schafarzikite (FeSb₂O₄)
functional: r2SCAN+rVV10
site magnetic moment (max.): 3.41 μB
μ0M: 0.00 T
min(E_non-FM) − EFM: -14 meV per magnetic atom
observed: ordered moment = 3.8 μB (for Fe, 4.2 K, neutron powder diffraction)

orthorhombic Cs1 Gd1 Te3 Zn1 [Cmcm, No. 63]
functional: HSE
site magnetic moment (max.): 7.04 μB
μ0M: 0.36 T